BiHgOSeF (P4/nmm) by optB86b-vdW -> V/N 20.6 Å³/atom
CdZnCr4S8 (F-43m) by r²SCAN -> V/N 18.7 Å³/atom
monoclinic GdCuW2O8 (P2/c) by r2SCAN+U -> V/N 12.4 Å³/atom; vs measured: GdCuW2O8 (P-1): volume = 12.63 Å³/atom (diffraction)
Ba2CaTeO6 (Fm-3m) by r2SCANh -> V/N 14.8 Å³/atom
Pb2GeC12F6 (P1) by r²SCAN -> V/N 12.5 Å³/atom
tetragonal HfBr2F2 (P4/mmm) by r2SCAN+rVV10 -> V/N 29.8 Å³/atom
rhombohedral AlCr(BO3)2 (R-3) by GGA-PBE -> V/N 8.5 Å³/atom
Na2MnP (P4/nmm) by r²SCAN -> V/N 22.9 Å³/atom
orthorhombic Ti2NbSi6 (Fddd) by r²SCAN -> V/N 14.2 Å³/atom
KMn2F7 (C2/c) by GGA-PBE -> V/N 15.8 Å³/atom
triclinic Tl4Pb3P4S15 (P1) by r²SCAN -> V/N 27.9 Å³/atom
monoclinic KCrCl3 (C2/c) by r2SCAN+U -> V/N 24.7 Å³/atom
monoclinic Tl2FeS5 (C2) by r²SCAN -> V/N 27.2 Å³/atom
triclinic Na4GeO4 (P-1) by r²SCAN -> V/N 13.4 Å³/atom
cubic RaOs2O6 (Fd-3m) by HSE -> V/N 14.2 Å³/atom
hexagonal SrWO4 (P6222) by r²SCAN -> V/N 20.4 Å³/atom
monoclinic Fe2VO5F (Cc) by r2SCAN+U -> V/N 10.4 Å³/atom
monoclinic Lu3O4Cl (Cm) by r²SCAN -> V/N 14.9 Å³/atom
monoclinic CsMnO2 (C2/c) by r2SCAN+U -> V/N 23.7 Å³/atom
orthorhombic GaCrO3 (Pnma) by r2SCAN+U -> V/N 9.5 Å³/atom
tetragonal CsNi(CN)2Cl (I4/mmm) by r²SCAN -> V/N 19.9 Å³/atom
cubic CoBe4Al (F-43m) by GGA-PBE -> V/N 8.8 Å³/atom
tetragonal NaBH4 (P42/nmc) by r2SCAN+rVV10 -> V/N 8.7 Å³/atom
tetragonal VRuBe2 (I4/mmm), without spin polarization by r²SCAN -> V/N 10.7 Å³/atom